formula & space group & system & experiment & functional & remark & result \\
\hline
TiTaRe2 & Fm-3m & (210) surface & - & DFT-r2SCAN & - & vacuum work function 4.22 eV \\
Sc3Ir4In & Im-3m & (111) surface & - & DFT-r2SCAN & - & surface energy γ 2.19 J m⁻² \\
valentinite (antimony(III) oxide) & - & - & volume = 16.56 Å³/atom (diffraction) & r2SCAN+rVV10 & - & volume 16.3 Å^3/atom \\
Ba4Nb3O10 & I4/mmm & - & - & DFT-r2SCAN & - & G 74 GPa; E 190 GPa \\
Be3V2O8 & R3 & (3-1-21) surface & - & DFT-r2SCAN & - & surface energy γ 0.85 J m⁻² \\
YW4C4 & I4/m & - & - & DFT-r2SCAN & - & total magnetic moment per atom 0.00 μ_B/atom \\
W2CuAl4Si & Pmm2 & - & - & DFT-r2SCAN & - & volume 14.2 Å^3/atom \\
CoAl2 & Fm-3m & (311) surface, spin-unpolarized & - & DFT-r2SCAN & - & vacuum work function 4.30 eV \\
SnTa2O6 & Cm & - & - & HSEsol & - & total magnetic moment per atom 0.00 μ_B/atom \\
Nb13Ge3 & Fm-3 & (211) surface & - & DFT-r2SCAN & - & surface energy γ 2.26 J m⁻² \\
Ni3Ge & P63/mmc & - & - & DFT-r2SCAN & - & B0 215 GPa \\
Li2Zn4W4SiO16F6 & C2/m & - & - & r2SCANh & without LO-TO splitting & highest optical phonon frequency at Γ 941 1/cm \\
VWSe2S2 & P-6m2 & - & - & r2SCAN+U+rVV10, with HSE06's ε∞ & - & static dielectric constant ε0 13.2 \\
hafnium mononitride (HfN) & P63/mmc & - & HfN (rock salt, Fm-3m): bulk modulus = 306 GPa (from single-crystal elastic constants) & DFT-r2SCAN & - & B0 279 GPa \\
wurtzite AlSb & P63mc & temperature: 300 & AlSb (F-43m): thermal conductivity = 0.57 W/(cm K) (300 K, lattice part) & r2SCAN+rVV10 & - & lattice thermal conductivity along the c axis at 300 K (BTE, r2SCAN) 44.17 W/(m·K) \\
vanadium disulfide (VS2) & P63/mmc & - & VS2 (P-3m1): highest zone-centre phonon = 390 cm⁻¹ (powder, 5 K, far-infrared absorption in a CsI pellet) & r2SCAN+rVV10, harmonic & relaxed again to a volume 9% larger than its try's & frequency of the lowest-lying optic mode at the Brillouin-zone centre (r²SCAN, imaginary taken as negative) 31 1/cm; highest Γ-point phonon frequency without LO-TO splitting (r2SCAN) 446 1/cm; lowest r2SCAN vibrational frequency among modes that double the unit cell (negative for an imaginary mode) 21 1/cm; wavenumber of the largest imaginary mode at the r²SCAN level (written as negative, 0 if absent) 0 1/cm; r²SCAN maximum phonon frequency ω_max 446 1/cm; mode-averaged phonon frequency ω_avg from the r2SCAN meta-GGA 275 1/cm \\
CsIn3Sb2Te2 & I-4m2 & - & - & r2SCAN+rVV10 & - & crystallographic density Dx 5.43 g cm⁻³; energy relative to the most stable decomposition products 22 meV per atom; cohesive energy per atom 2.95 eV atom⁻¹ \\
Nb3As2Te2 & P-3m1 & - & - & r2SCAN+rVV10 & - & total magnetic moment per atom 0.00 μ_B/atom \\
copper tantalum selenide (Cu3TaSe4) & P-43m & - & - & B3LYP & - & volume 25.5 Å^3/atom \\
Co3Mn7O11 & Pm & - & - & r2SCAN+U & - & calculated direct gap Eg^dir 0.08 eV \\
Hf4N & Pm-3m & - & - & Ziman's formula (on r2SCAN's electron-phonon coupling, with PBEsol's spin-orbit correction) & - & phonon-limited temperature coefficient of resistivity α (300 K) 0.358 % per K \\
DySi3O & P-3m1 & - & - & DFT-HSE06 & 4f levels left out & calculated direct gap Eg^dir 1.68 eV \\
Rb2CdGeTe4 & Fddd & temperature: 300 & - & r2SCAN+rVV10 & - & lattice thermal conductivity along the c axis at 300 K (BTE, r2SCAN) 0.33 W/(m·K) \\
Pt2Al3Ge & Pnma & - & - & r2SCAN, from the optical spectrum & - & plasma frequency of the Drude term 6.04 eV \\